compound & symmetry & method & volume [Å3/atom] & experiment \\
\hline
IrLaPt & Imma & r²SCAN & 22.7 & - \\
Gd2Zn2SbAsO2 & P4mm & r²SCAN & 18.7 & - \\
Cs2LiSe4Ta & Fddd & r2SCAN+rVV10 & 34.6 & - \\
CsAsH & C2/m & r2SCAN+rVV10 & 27.7 & - \\
Ge2Pt5 & C2/c & r²SCAN & 16.2 & - \\
NO3Ti4 & Pm-3m & r²SCAN & 9.7 & - \\
Ge2LiO6Sc & P2_1/c & r²SCAN & 11.8 & - \\
CrTi6O12 & P-1 & r2SCAN+U & 10.1 & - \\
polar lithium osmate & - & r²SCAN & 9.8 & - \\
AsGaSiTe & P3m1 & r2SCAN+rVV10 & 26.3 & - \\
Ag2AuCa6 & Immm & r²SCAN & 30.2 & - \\
LiCuPtO4 & Imma & r²SCAN & 10.7 & - \\
Br4F2K2Re & C2/m & r2SCAN+rVV10 & 26.0 & - \\
Ni2RuGa3 & P4/mmm & r²SCAN & 12.5 & - \\
K2BaPbF8 & P2/m & r²SCAN & 17.7 & - \\
La4S4Te3 & C2/m & r2SCAN+rVV10 & 32.1 & - \\
AlLaMg2 & Cmcm & r²SCAN & 25.4 & - \\
Br2PSbSr4 & P2/m & r2SCAN+rVV10 & 33.8 & - \\
MgScSe2 & R-3m & r²SCAN & 20.5 & - \\
Br7Pb3Tl & C2/m & r2SCAN+rVV10 & 33.1 & - \\
ordered AgTe0.5Se0.5S & Cc & r2SCAN+rVV10 & 23.5 & - \\
Ag3Zn & P4/mmm & r²SCAN & 16.4 & - \\
Ba2O18Ru4Ti3 & P2_1/c & r²SCAN & 12.0 & - \\
InIrSe3 & R-3 & r2SCAN+rVV10 & 24.4 & - \\
Ce3Ni6Si2 & Im-3m & r²SCAN & 15.3 & volume = 15.80 Å³/atom (diffraction) \\
F2Hg3O2 & P2_1/c & r²SCAN & 16.2 & - \\
Ag5YZn7 & Imm2 & r²SCAN & 17.0 & - \\
CsPaPuO6 & Imma & r²SCAN & 19.5 & - \\
KTl2AsI6 & R3 & r2SCAN+rVV10 & 41.8 & - \\
Hf2MnRu & P4/mmm & r²SCAN & 16.9 & - \\
Br8CaPu3 & R-3m & r2SCAN+rVV10 & 33.5 & - \\
Al3La2Pd & P6_3/mmc & r²SCAN & 21.5 & - \\